Calculations on KU₂O₆ (space group P4/nmm, no. 129) with r2SCAN meta-GGA (remark: the magnetic order is undecided) yield a magnetization M of 0.0 μB per atom.

Calculations on B₂O₃-II with HSE06 hybrid DFT yield a magnetization M of 0.0 μB per atom.

With DFT (PBE), we obtain for RbAlF₄ (space group P4̄, no. 81) a mean atomic volume of 19 Å³ per atom. As measured, RbAlF4 (P4/mbm) has a volume of 13.74 Å³/atom (diffraction).

Calculations on Tl₃TaS₄ (space group I4̄3m, no. 217) with HSEsol yield a mean atomic volume of 28 Å³ per atom. As measured, Tl3TaS4 (I-43m) has a volume of 28.20 Å³/atom (diffraction).

With DFT (PBEsol), we obtain for LiLaTc₂O₆ (space group Pmc2₁, no. 26) a magnetization M of 0.0 μB per atom.

With r2SCAN meta-GGA, we obtain for OsSi₃P₃H (space group Cmc2₁, no. 36) a magnetization M of 0.0 μB per atom.

Calculations on TlAuCl₄ (space group I4/mcm, no. 140) with r2SCAN+rVV10 yield a magnetization M of 0.0 μB per atom.

With r2SCAN meta-GGA, we obtain for Tl₂Ra₂O₅ (space group Cc, no. 9) a decomposition energy per O₂ released of 2.99 eV per molecule and a first-step weight loss due to O₂ release of 1.1 %.

With HSE06 hybrid DFT, we obtain for CaZn₂P₂ (space group P3̄m1, no. 164) a calculated band gap of 1.5 eV.

With r2SCAN meta-GGA, we obtain for HgFe₂S₄ (space group P4̄2m, no. 111) a maximum spin polarization of the current over all directions of 0.0 %, a maximum altermagnetic spin splitting of 0.00 eV, an average altermagnetic (AM) splitting of opposite-spin bands of 0.000 eV and an energy of the lowest non-altermagnetic order relative to the lowest altermagnetic order of -11.4 meV per magnetic atom.

With r2SCAN meta-GGA, we obtain for La₂AuN₂F (space group P2/m, no. 10) a magnetization M of 0.0 μB per atom.

Calculations on Fe₄NiP (space group P3̄m1, no. 164) with r2SCAN meta-GGA yield an E_form of -0.1 eV atom⁻¹.

Calculations on MnO₂ (space group P3̄1m, no. 162) with r2SCAN meta-GGA yield a mean atomic volume of 9 Å³ per atom. Measurements on MnO2 (P42/mnm) find a volume of 9.26 Å³/atom (diffraction).

With r2SCAN meta-GGA, we obtain for Co₆Fe₃Si₃O₁₆ (space group C2, no. 5) a mass per unit volume of 5.22 g/cm3, a formation energy with respect to competing phases of 50 meV atom⁻¹ and a cohesive energy per atom of 5.48 eV atom⁻¹.

Calculations on RbTaO2F2 (space group P4/mmm) with r2SCAN+rVV10 yield an incompressibility of 98 GPa.

With r2SCAN meta-GGA, we obtain for Th₂Pt₂In (space group Cmmm, no. 65) a mean atomic volume of 25 Å³ per atom.